Simulation summary

Formula; Symmetry; Case; Theory; Remark; Result; experiment
NiAs-type magnesium telluride; -; -; r²SCAN; -; electron effective mass m* 0.29 m_e; -
orthorhombic barium orthosilicate; -; (010) plane strained biaxially by +0.75%; PET-OMAD-S (machine-learned potential); -; "energy difference ΔE with respect to the unstrained lattice 0.777 meV per atom; average in-plane normal stress (+ tensile, − compressive) 1.035 GPa"; -
portlandite CaH2O2; -; (0001) plane strained biaxially by +1.5%; PBE0; -; calculated band-gap energy 6.62 eV; -
orthorhombic LiGeNbO5; Pnma, No. 62; -; GGA-PBE; -; average volume per atom 12.6 Å³/atom; volume = 12.18 Å³/atom (diffraction)
cubic Al4As3P; P-43m, No. 215; -; GGA-PBEsol; -; incompressibility 76 GPa; -
TiB; Pnma; +3% biaxial strain in the (100) plane, other dimensions held; CHGNet 0.3.0 (machine-learned potential); -; "energy difference ΔE with respect to the unstrained lattice 23.44 meV per atom; average in-plane normal stress (+ tensile, − compressive) 11.00 GPa"; -
orthorhombic Mg5ZnSe6; Cmmm, No. 65; -; GGA-PBEsol; -; "shear sound speed (polycrystalline) 3.100 km s⁻¹; Debye temperature ΘD from the average sound velocity 377.2 K"; -
rhombohedral Sc2InAlO6; R3, No. 146; (0001) plane strained biaxially by +1%; GGA-PBEsol; -; "energy difference ΔE with respect to the unstrained lattice 2.545 meV per atom; average in-plane normal stress (+ tensile, − compressive) 3.940 GPa"; -
cubic diamond (carbon); -; -; GGA-PBE; -; "Voigt–Reuss–Hill shear modulus 506.5 GPa; Hill Young's modulus EH 1085 GPa; C11 1015 GPa; C44 552.8 GPa; shear sound speed (polycrystalline) 12.14 km s⁻¹"; shear modulus = 532.6 GPa (diamond, single crystal, GHz-ultrasonic interferometry), Young's modulus = 1000 GPa (diamond), C11 = 1076 GPa (diamond, single crystal, 293 K, ultrasonic), C44 = 578 GPa (single crystal, 300 K), transverse speed of sound = 12.31 km/s (cubic, 298 K, quasi-isotropic)
rhombohedral Ga4AlIn3P8; R3m, No. 160; -; MACE-MPA-0 (machine-learned potential); -; formation energy from the elements -0.35 eV atom⁻¹; -
monoclinic Sc3InN4; P2_1/m, No. 11; under uniaxial strain of +1.5% in the [100] direction; PBE0; -; calculated band-gap energy 2.68 eV; -
orthorhombic CdCl2 (cadmium(II) chloride); Pnnm, No. 58; -; revPBE; -; calculated Eg^dir 3.005 eV; CdCl2 (R-3m): band gap = 6.4 eV (single crystal, near-normal-incidence reflectance)
orthorhombic InGa2P3; Imm2, No. 44; at a pressure of 8 GPa; GGA-PBEsol; -; "a-axis length 3.823 angstrom; unit-cell edge length b 11.51 angstrom; c-axis length 5.443 angstrom; calculated density 4.817 g/cm3; average nearest-neighbor distance 2.316 angstrom; shortest Ga–neighbor distance in the first coordination shell 2.287 angstrom"; -
layered LiTiO2; R-3m; +0.8% uniaxial strain along [1-100]; GGA-PBEsol; -; average volume per atom 8.9 Å³/atom; -
cubic Eu3Ag3Sb4; I-43d, No. 220; -; PBE+U; -; a-axis length 10.38 angstrom; -
monoclinic MnFe3P2; Pm, No. 6; -; GGA-PBE; -; highest spin magnetic moment among all atomic sites 2.850 Bohr magnetons; -
In2GaAlS6; P-6m2; -; GGA-PBEsol; -; calculated band-gap energy 0.35 eV; -
MgLaScO4; I4mm; -; DFT-LDA; -; calculated Eg^dir 2.868 eV; -
TiMn2; P63/mmc; -2% biaxial strain in the (0001) plane; GGA-PBE; -; "DOS within ~0.4 eV of EF 1.280 states/eV per atom; energy difference ΔE with respect to the unstrained lattice 11.33 meV per atom; average in-plane normal stress (+ tensile, − compressive) -7.259 GPa"; -
monoclinic Cu2PbZrTe4; Pm, No. 6; -; PET-OMat-S (machine-learned potential); -; incompressibility 49 GPa; -
tetragonal KScNb2O6; P4/mmm, No. 123; -; HSE; -; calculated band-gap energy 0.00 eV; -
cubic Ba3NAs; Pm-3m, No. 221; under uniaxial strain of -0.5% in the [111] direction; r²SCAN; doubtful: two programs disagree under PBEsol; average volume per atom 31.6 Å³/atom; -
rhombohedral CuInS2 (copper indium sulfide); R-3m, No. 166; -; GGA-PBE; -; average volume per atom 18.2 Å³/atom; CuInS2 (I-42d): volume = 21.04 Å³/atom (diffraction)
PbSnTe2; R-3m; -; GGA-PBE; -; formation energy from the elements -0.34 eV atom⁻¹; -
monoclinic Sc2In3AlN6; Pm, No. 6; under uniaxial strain of +2% in the [100] direction; GGA-PBEsol; -; average volume per atom 11.6 Å³/atom; -
rhombohedral Ga3AlSb4; R3m, No. 160; -; WC; -; formation energy from the elements -0.13 eV atom⁻¹; -
HfO2; P42/nmc; at 2.5 GPa; GGA-PBE; -; volume strain εV -1.380 %; -
tetragonal Sr2ZrNbO6; P4/mmm, No. 123; at a pressure of 3 GPa; GGA-PBE; -; DOS within ~0.2 eV of EF 0.209 states/eV per atom; -
Cs3LuCl3Br3; R3m; at 1 GPa; GGA-PBEsol; -; direction-averaged hole mass mh (harmonic mean) 2.232 m_e; -
BaTaO3; Pm-3m; -3% biaxial strain in the (001) plane; r²SCAN; -; DOS within ~0.2 eV of EF 0.218 states/eV per atom; -
orthorhombic ZrTa2WC4; Cmmm, No. 65; (010) plane strained biaxially by +3%; WC; -; "DOS within ~0.2 eV of EF 0.326 states/eV per atom; energy difference ΔE with respect to the unstrained lattice 46.94 meV per atom; average in-plane normal stress (+ tensile, − compressive) 20.69 GPa"; -
tetragonal Fe2CoPd; P4/mmm, No. 123; -; RPBE; -; net spin moment 1.95 μ_B/atom; -